* La2CdPtO6 (space group R-3), -2.4% uniaxial strain along [1-100]: PET-OMAD-S+D3(BJ) (machine-learned potential) average volume per atom 13.4 Å3/atom
* HP3-SiS2: r²SCAN average volume per atom 22.4 Å3/atom; vs observed: volume 21.34 Å³/atom (diffraction)
* La2SnCl2 (space group R-3m): r2SCAN+D3(BJ) average volume per atom 32.7 Å3/atom
* Pt5CuP (space group P4/mmm), -2.4% uniaxial strain along [100]: LDA average volume per atom 14.4 Å3/atom